Calculated properties

Formula & Symmetry & System & Method & Remark & Result & measured \\
\hline
tetragonal Zr$_3$Ni$_4$Bi$_2$Sb$_2$ (zirconium nickel bismuth antimonide) & #121 & - & DFT-r2SCAN & - & rms displacement at 298 K (Sb, c) 0.078 Å; rms displacement at 298 K (Sb, perpendicular to c) 0.064 Å & - \\
monoclinic Ge1 Na5 P3 & #14 & - & DFT-r2SCAN & - & vibrational free energy (50 K) 33 meV/atom; vibrational free energy (100 K) 29 meV/atom; vibrational free energy (200 K) 11 meV/atom; vibrational free energy (298 K) -17 meV/atom; vibrational free energy (600 K) -147 meV/atom; vibrational free energy (1000 K) -379 meV/atom & - \\
tetragonal Ga$_2$Te$_3$ (gallium telluride) & #109 & - & r2SCAN+rVV10 & - & rms displacement along one axis at 0 K (Ga) 0.048 Å; rms displacement along one axis at 0 K (Te) 0.046 Å & - \\
monoclinic Ir$_4$Si$_5$ (iridium silicide) & #11 & at 300 K & DFT-r2SCAN & metallic, and in good metals electrons carry most of the heat; the lattice part leaves out scattering by electrons, so may be too high & electronic thermal conductivity by Wiedemann Franz at 300 K 24 W/(m K); lattice thermal conductivity 8.1 W/(m K); isotopically pure lattice thermal conductivity 8.1 W/(m K); lattice thermal conductivity in 100 nm grains 4.9 W/(m K); lattice thermal diffusivity 3.3 mm²/s; isochoric heat capacity 2.48 MJ/(m³ K); heat capacity weighted anharmonic linewidth percent of frequency 1.1 & - \\
monoclinic B2 F3 Gd3 O6 & #15 & - & r2SCAN and HSE06 & - & static dielectric constant 12.8 & - \\
monoclinic Na$_5$Zr$_2$F$_{13}$ (sodium zirconium fluoride) & #12 & - & DFT-r2SCAN & - & volume 13.2 Å³ per atom & volume = 13.34 Å³/atom (diffraction) \\
Ba2SiS4 & Pnma & electrons & HSE06 with spin–orbit coupling & - & Seebeck coefficient at 600 K (doping 1e+18 per cm³) -622 μV/K; Seebeck coefficient at 600 K (doping 1e+19 per cm³) -424 μV/K; Seebeck coefficient at 600 K (doping 1e+20 per cm³) -230 μV/K; Seebeck coefficient at 600 K (doping 1e+21 per cm³) -71 μV/K & - \\
RhAs2 & P21/c & - & DFT-r2SCAN & - & static dielectric constant 32.1 & - \\